## MgS2 (R-3m)
PET-MAD-S 1.6 (machine-learned potential) results
volume per atom: 20.5 Å³ per atom

## cubic SnHf3 (Pm-3n)
r²SCAN results
volume per atom: 21.6 Å³ per atom

## InAlPSb (R3m)
r²SCAN results
volume per atom: 27.3 Å³ per atom

## tetragonal GaMoHf (P4/nmm)
HSE06 results
volume per atom: 17.4 Å³ per atom

## trigonal Ga2BP3 (P3m1)
r²SCAN results
volume per atom: 17.3 Å³ per atom

## rhombohedral GaNbCl6 (R-3)
PBEsol results
volume per atom: 26.2 Å³ per atom

## SnGeO4 (I-4m2), +2% biaxial strain in the (001) plane
SCAN+rVV10 results
volume per atom: 12.2 Å³ per atom

## Ag3PS4 (I-42m)
LDA results
volume per atom: 20.2 Å³ per atom
measured: Ag3PS4 (Pmn21): volume 21.32 Å³/atom (diffraction)

## tetragonal InAuAgY (I-4m2)
LDA results
volume per atom: 19.5 Å³ per atom

## orthorhombic SiO2 (silicon(IV) oxide) (Ibam), -2.4% biaxial strain in the (010) plane
PBEsol results
volume per atom: 12.9 Å³ per atom
measured: unstrained SiO2 (P3121): volume 12.58 Å³/atom (diffraction)

## Ti2PdN (R3m)
BLYP results
volume per atom: 13.4 Å³ per atom

## monoclinic Ge5C (P2_1), +4.5% uniaxial strain along [010]
PET-MAD-S 1.6 (machine-learned potential) results
volume per atom: 17.5 Å³ per atom

## monoclinic indium(II) selenide
MACE-MPA-0+D3(BJ) (machine-learned potential) results
volume per atom: 26.4 Å³ per atom

## B19 IrW, +0.8% biaxial strain in the (001) plane
LDA results
volume per atom: 14.8 Å³ per atom
measured: unstrained IrW (Pmma): volume 14.78 Å³/atom (diffraction)

## monoclinic NbYSe4 (C2/c), -2% biaxial strain in the (010) plane
HSE06 results
volume per atom: 24.1 Å³ per atom

## rhombohedral C5P4 (R3c)
HSE06+D3(BJ) results
volume per atom: 20.6 Å³ per atom